PBE gives KMoS2 (space group P-1) (+2% uniaxial strain along [100], other dimensions held) (remark: doubtful) an orientationally averaged effective hole mass (harmonic average) of 2.267 m0.
PBE predicts that Ba3Ca3AlBiO2 (space group P-4m2) has a wavenumber of the lowest-lying optical phonon at the Brillouin zone centre (negative if imaginary) of -109.6 cm⁻¹.
revPBE predicts that LaZn3C2 (space group P6/mmm) (remark: doubtful) has a density of states within about 0.2 eV of the Fermi energy of 0.381 states/eV per atom.
PET-OMat-S (machine-learned potential) predicts that MgAl2S2Se2 (space group C2) has a wavenumber of the lowest-lying optical phonon at the Brillouin zone centre (negative if imaginary) of 86.31 cm⁻¹.
HSE06@PBE predicts that GaInO3 (space group R32) has a calculated VBM–CBM gap of 3.20 eV. In experiments on GaInO3 (β-Ga2O3 type, C2/m), the band gap is 3.3 eV (approximate).
PET-OMat-S (machine-learned potential) predicts that CdSnAs2 (space group R-3m) has a Debye temperature derived from elastic moduli of 203.0 K. When CdSnAs2 (chalcopyrite, I-42d) is measured, the Debye temperature is 228 K (ceramic, calorimetric, heat capacity).
GFN1-xTB (tight binding) gives AlGa3P4 (space group P-43m) (-2.4% biaxial strain in the (001) plane) an elastic strain energy of 8.938 meV/atom and an average in-plane normal stress (+ tensile, − compressive) of -2.776 GPa.
PBE predicts that LiCaAgAl (space group F-43m) has a c44 of 12.86 GPa, a Poisson's ratio (Voigt–Reuss–Hill average) of 0.379, a polycrystalline longitudinal sound velocity of 3.909 km s⁻¹, a speed of sound (shear waves, polycrystal) of 1.727 km s⁻¹ and a Debye temperature derived from elastic moduli of 213.0 K.